Calculated properties

Compound & Space group & Case & experimental value & Method & Result \\
\hline
Ge$_2$ZrSnO$_6$ & R3m, No. 160 & pressurized to 3 GPa & - & GGA-PBEsol & unit-cell parameter a 5.725 Å; c lattice constant 14.39 Å; crystallographic density D$_x$ 5.502 g cm⁻³; nearest-neighbor distance averaged over all atoms 1.996 Å; distance from tin to the closest atom in its first coordination shell 2.005 Å; longest Sn–neighbour distance in the first coordination sphere 2.133 Å \\
PbAl2TiO6 & I-42m & - & - & GGA-PBE & unit-cell parameter a 5.323 Å; c lattice constant 7.375 Å; crystallographic density D$_x$ 6.438 g cm⁻³; nearest-neighbor distance averaged over all atoms 1.988 Å; distance from oxygen to the closest atom in its first coordination shell 1.844 Å; longest O–neighbour distance in the first coordination sphere 1.998 Å \\
LaNbO$_4$ (lanthanum niobium oxide) & I4$_1$/a, No. 88 & - & LaNbO4 (monoclinic, C2/c): density 5.906 g/cm³ (powder, X-ray density, XRD unit cell) & GGA-PBE & unit-cell parameter a 5.432 Å; c lattice constant 11.74 Å; crystallographic density D$_x$ 5.671 g cm⁻³; nearest-neighbor distance averaged over all atoms 1.983 Å; distance from lanthanum to the closest atom in its first coordination shell 2.520 Å; longest La–neighbour distance in the first coordination sphere 2.529 Å \\
InAlSe$_2$Te & Cm, No. 8 & uniaxial strain ∥ [100]: +1.5% & - & PBE+D3(BJ) & unit-cell parameter a 6.929 Å; cell length b 3.861 Å; c lattice constant 9.594 Å; crystallographic density D$_x$ 5.530 g cm⁻³; nearest-neighbor distance averaged over all atoms 2.623 Å; distance from tellurium to the closest atom in its first coordination shell 2.809 Å \\
HfZrNbN3 & I4mm & +3% biaxial strain in the (001) plane & - & GGA-PBEsol & unit-cell parameter a 3.257 Å; c lattice constant 13.34 Å; crystallographic density D$_x$ 9.498 g cm⁻³; nearest-neighbor distance averaged over all atoms 2.198 Å; distance from zirconium to the closest atom in its first coordination shell 2.179 Å; strain component in the direction normal to (001) -1.033 % \\
Al$_4$C$_2$Sn & R3m, No. 160 & pressurized to 2 GPa & - & PBE+D3(BJ) & unit-cell parameter a 3.215 Å; c lattice constant 34.80 Å; crystallographic density D$_x$ 4.008 g cm⁻³; nearest-neighbor distance averaged over all atoms 2.130 Å; distance from carbon to the closest atom in its first coordination shell 1.877 Å; longest C–neighbour distance in the first coordination sphere 2.133 Å \\
TiTaAl$_6$ intermetallic & Cmmm, No. 65 & under biaxial strain of -1.5% in the (010) plane & - & r²SCAN & unit-cell parameter a 5.325 Å; cell length b 8.602 Å; c lattice constant 5.328 Å; crystallographic density D$_x$ 5.316 g cm⁻³; nearest-neighbor distance averaged over all atoms 2.658 Å; distance from titanium to the closest atom in its first coordination shell 2.663 Å \\
MgGeSi2N4 & I-4 & at 4 GPa & - & GGA-PBEsol & unit-cell parameter a 4.824 Å; c lattice constant 7.624 Å; crystallographic density D$_x$ 3.915 g cm⁻³; nearest-neighbor distance averaged over all atoms 1.858 Å; distance from magnesium to the closest atom in its first coordination shell 2.157 Å; longest Mg–neighbour distance in the first coordination sphere 2.157 Å \\
PtPdSe$_4$ (platinum palladium selenide) & P2$_1$/c, No. 14 & under biaxial strain of -3% in the (010) plane & - & GGA-PBEsol & unit-cell parameter a 5.560 Å; cell length b 5.916 Å; c lattice constant 7.574 Å; crystallographic density D$_x$ 8.232 g cm⁻³; nearest-neighbor distance averaged over all atoms 2.415 Å; distance from palladium to the closest atom in its first coordination shell 2.428 Å \\
GeSi$_3$ & P3m1, No. 156 & - & - & LDA & unit-cell parameter a 3.843 Å; c lattice constant 6.351 Å; crystallographic density D$_x$ 3.208 g cm⁻³; nearest-neighbor distance averaged over all atoms 2.354 Å \\
MnNi$_3$F$_8$ (manganese nickel fluoride) & P2/m, No. 10 & under biaxial strain of -0.8% in the (001) plane & - & GGA-PBEsol & unit-cell parameter a 4.648 Å; cell length b 3.066 Å; c lattice constant 9.471 Å; crystallographic density D$_x$ 4.713 g cm⁻³; nearest-neighbor distance averaged over all atoms 1.996 Å; distance from fluorine to the closest atom in its first coordination shell 1.982 Å \\
VSnS2Se2 & P3m1 & +1.5% biaxial strain in the (0001) plane & - & PBE+D3(BJ) & unit-cell parameter a 3.585 Å; c lattice constant 11.66 Å; crystallographic density D$_x$ 5.011 g cm⁻³; nearest-neighbor distance averaged over all atoms 2.547 Å; distance from tin to the closest atom in its first coordination shell 2.558 Å; longest Sn–neighbour distance in the first coordination sphere 2.561 Å \\
1:2 ordered perovskite Ba$_3$MgNb$_2$O$_9$ & - & pressurized to 5 GPa & Ba3MgNb2O9 (P-3m1) at ambient pressure: a = 5.775, c = 7.088 Å (diffraction); Ba3MgNb2O9 (perovskite, P-3m1) at ambient pressure: density 6.211 g/cm³ (theoretical density from lattice constants) & r²SCAN & unit-cell parameter a 5.720 Å; c lattice constant 7.020 Å; crystallographic density D$_x$ 6.396 g cm⁻³; nearest-neighbor distance averaged over all atoms 2.148 Å; distance from oxygen to the closest atom in its first coordination shell 1.917 Å; longest O–neighbour distance in the first coordination sphere 2.081 Å \\
RhCo$_6$Ni$_5$ intermetallic & P3m1, No. 156 & uniaxial strain ∥ [0001]: +0.8% & - & GGA-PBE & unit-cell parameter a 2.527 Å; c lattice constant 24.57 Å; crystallographic density D$_x$ 9.165 g cm⁻³; nearest-neighbor distance averaged over all atoms 2.482 Å; distance from rhodium to the closest atom in its first coordination shell 2.527 Å; longest Rh–neighbour distance in the first coordination sphere 2.641 Å \\
EuTa2O6 & P4/mmm & -0.8% biaxial strain in the (001) plane & - & GGA-PBE & unit-cell parameter a 3.935 Å; c lattice constant 8.043 Å; crystallographic density D$_x$ 8.130 g cm⁻³; nearest-neighbor distance averaged over all atoms 2.056 Å; distance from oxygen to the closest atom in its first coordination shell 1.926 Å; longest O–neighbour distance in the first coordination sphere 2.095 Å \\
Sn5S2SeTe2 & I4mm & - & - & GGA-PBE & unit-cell parameter a 4.334 Å; c lattice constant 31.65 Å; crystallographic density D$_x$ 5.540 g cm⁻³; nearest-neighbor distance averaged over all atoms 2.842 Å; distance from tellurium to the closest atom in its first coordination shell 3.034 Å; longest Te–neighbour distance in the first coordination sphere 3.494 Å \\